- rhombohedral C4Fe3Ru (R3): PET-OMat-S (machine-learned potential) (remark: without LO-TO splitting) top optical phonon 762 cm-1
- cubic Cs2F6FeNa (Fm-3m): DFT-PBEsol volume 16 Å³/atom; vs experimental value: volume = 16.68 Å³/atom (diffraction)
- Ni4GeSi3 (Pm), +1.5% uniaxial strain along [100]: DFT (LDA) volume 12 Å³/atom
- rhombohedral AlGa2N3 (R3): DFT-PBEsol hole mass (harmonic mean over directions) 0.517 m_e